At the DFT-HSE06 level, Pb3GeSe4 (space group R-3m) (on the lattice of Pb3SnSe4) shows a computed Eg (direct) of 0.640 eV.
At the DFT-r2SCAN level, Ta2Ru2IrCo3 (space group C2/m) shows a mean distance between the iridium site and the 12 closest atoms of 2.661 Å.
At the DFT-r2SCAN level, hexagonal LiO (dilithium peroxide) (space group P-6m2) shows a computed bandgap energy of 2.26 eV. In experiments on LiO (P63/mmc), the optical gap is 3.0 eV (powder, 295 K, UV/Vis diffuse reflectance).
According to DFT-HSE06, tetragonal Cu8Co (space group I4/mmm) has an enthalpy of formation of 0.00 eV/atom.
At the r2SCAN+D3(BJ) level, rhombohedral ZrSHCl (space group R3m) (uniaxial strain ∥ [1-100]: +2.4%, transverse dimensions constant) (remark: without LO-TO splitting) shows an ω_max(Γ) of 1317 cm^-1.
At the optB88-vdW+U level, tetragonal ZnIn2Se4 (zinc indium selenide) (space group P-42m) shows a single-crystal elastic constant C13 of 30.24 GPa, a single-crystal elastic constant C33 of 52.26 GPa, a single-crystal elastic constant C44 of 27.99 GPa, a Voigt-Reuss-Hill Poisson ratio ν_VRH of 0.281, an isotropic aggregate VP of 3.476 km/s and a transverse sound velocity vt of the polycrystalline aggregate of 1.919 km/s.
According to DFT-HSE06, pseudobrookite-type magnesium dititanate has a computed Eg (direct) of 4.535 eV. When it is measured, the band gap is 3.6 eV (298 K).
According to DFT (LDA), orthorhombic KNa2P (space group Pmmn) has a computed bandgap energy of 0.35 eV.